First-principles data

trigonal Cr2 F18 Li6 Mn1 (space group #164)
functional: PBE+U
largest local magnetic moment (spin contribution): 3.000 Bohr magnetons

monoclinic Co1 Cs1 F6 Fe1 (space group #15)
functional: PBE+U
largest local magnetic moment (spin contribution): 4.410 Bohr magnetons

orthorhombic La1 Li1 Mn2 O6 (space group #26)
functional: r2SCAN
largest local magnetic moment (spin contribution): 2.920 Bohr magnetons

monoclinic Bi2 Fe2 Mn2 O9 (space group #14)
functional: r2SCAN
largest local magnetic moment (spin contribution): 3.940 Bohr magnetons

monoclinic CuCrO2 (cuprous chromite) (space group #12)
functional: LDA+U
largest local magnetic moment (spin contribution): 2.874 Bohr magnetons
measured: CuCrO2 (R-3m): ordered moment = 2.8 μB (for Cr, give or take 0.2, the largest moment of an elliptical helix, at 5 K, by neutron diffraction, on a single crystal)

Sr4MoWCr2O12 (space group I4/mmm)
functional: HSEsol
remark: not the ground state; doubtful
largest local magnetic moment (spin contribution): 2.718 Bohr magnetons

tetragonal Mn1 Ni1 (space group #123), uniaxial [001] strain of -1.5%
functional: PBEsol
largest local magnetic moment (spin contribution): 2.695 Bohr magnetons
strain energy: 1.357 meV/atom
uniaxial stress (tension positive): -2.793 GPa

cubic Fe1 O6 Sr2 Te1 (space group #225)
functional: PBEsol
largest local magnetic moment (spin contribution): 3.636 Bohr magnetons